Calculated properties

| formula | symmetry | system | theory | remark | cell volume per atom [Å³/atom] | measured |
|---|---|---|---|---|---|---|
| Zr$_{4}$AuHgC$_{2}$ | P-6m2 | - | MS-B86bl | - | 17.4 | - |
| Au$_{2}$Pd$_{4}$Sn$_{3}$ | P-1 | - | DFT (PBEsol) | - | 17.7 | - |
| Ta$_{4}$SnC$_{2}$Se | P-6m2 | +3% [1-100] uniaxial strain | DFT (PBEsol) | - | 15.0 | - |
| CaMnO$_{3}$ | Pm-3m | - | DFT (PBEsol) | not the ground state | 10.3 | - |
| Pd$_{5}$Bi | Cmme | +0.75% [100] uniaxial strain | DFT (PBEsol) | - | 16.0 | - |
| RuPd4PtSi3 | Amm2 | - | N12 | - | 14.0 | - |
| Fe5WSi4 | P4/mmm | - | r²SCAN+rVV10 | - | 10.6 | - |
| Fe4Pt6CoNi | P4/mmm | at 4 GPa | SevenNet-l3i5 (machine-learned potential) | - | 13.4 | - |
| Fe5Si | P-62m | -0.5% biaxial strain in the (0001) plane | MACE-MPA-0 (machine-learned potential) | - | 11.3 | - |
| TiPtSe$_{2}$Te$_{2}$ | P3m1 | -3% [1-100] uniaxial strain | r²SCAN+D3(BJ) | - | 24.5 | - |
| VO$_{2}$ | Fm-3m | - | DFT (PBEsol) | - | 8.7 | VO2 (P21/c): volume 9.79 Å³/atom (diffraction) |
| V$_{3}$FeAl$_{2}$C$_{2}$ | P3m1 | - | DFT (PBEsol) | - | 11.5 | - |
| TiNiSi$_{3}$ | Cmmm | - | DFT (PBEsol) | - | 14.0 | - |
| CuZnHgBSe$_{4}$ | I-4 | +1% [100] uniaxial strain | hybrid DFT (HSE06) | - | 21.1 | - |
| Ti$_{4}$SnC$_{2}$Se | P-6m2 | - | DFT (PBEsol) | - | 13.8 | - |
| ordered LaAl$_{0.25}$Ga$_{0.75}$O$_{3}$ | P-1 | - | DFT (PBEsol) | - | 11.5 | - |
| HfTi2C4 | Immm | - | DFT (r2SCAN) | - | 9.5 | - |
| Hf$_{2}$TiPd$_{2}$Ni$_{2}$Sb$_{4}$ | Pm | under an applied pressure of 16 GPa | DFT (PBEsol) | - | 16.8 | - |
| Cu$_{2}$PbS$_{2}$Te | Imm2 | - | DFT (r2SCAN) | doubtful: it relaxed to a cell whose proportions differ from the given one's by over 8% | 23.6 | - |
| Zr$_{3}$TaC$_{2}$ | P-3m1 | - | DFT (PBEsol) | - | 15.9 | - |
| β-PbO | - | +1.6% [001] uniaxial strain | PET-OMAD-S+D3(BJ) (machine-learned potential) | - | 17.7 | unstrained PbO (Pbcm): volume 19.08 Å³/atom (diffraction) |
| AuCuSb | F-43m | - | DFT (LDA) | - | 19.5 | - |
| ordered Hg$_{0.25}$Zn$_{0.75}$Se | P-4m2 | - | BLYP | - | 26.0 | - |
| Ti3Nb2V2N7 | R3m | +1.5% biaxial strain in the (0001) plane | DFT (r2SCAN) | - | 9.8 | - |